Calculated properties

Zr₇Li₂S₉ (space group P3m1) | PBEsol | V/N: 17.1 Å3/atom
coesite (SiO₂) | r2SCAN | V/N: 11.4 Å3/atom [expt.: volume 11.39 Å³/atom (diffraction)]
Cu2Nb4O11 (space group C2/c) | r2SCAN+U | V/N: 12.3 Å3/atom
SnRhLa (space group P6̄2m) | r2SCAN | V/N: 23.0 Å3/atom
ScFe₃O₆ (space group Ia3̄) | r2SCAN | V/N: 10.7 Å3/atom
Al₈Ga₈Cu₇Co (space group F4̄3m) | r2SCAN | V/N: 15.5 Å3/atom
LiNiCrP₂O₈ (space group Pc) | r2SCAN+U | V/N: 10.3 Å3/atom
KHI2 (space group I4/mcm) | r2SCANh | V/N: 34.9 Å3/atom
Nb₂Si₃As (space group P4mm) | r2SCAN | V/N: 15.8 Å3/atom
CdTe4 (space group P3121) | r2SCAN+rVV10 | V/N: 32.2 Å3/atom
AuRa₂P (space group Fm3̄m) | r2SCAN+rVV10 | V/N: 32.3 Å3/atom
chalcopyrite MgSiP₂ | r2SCAN | V/N: 20.8 Å3/atom [expt.: volume 20.65 Å³/atom (diffraction)]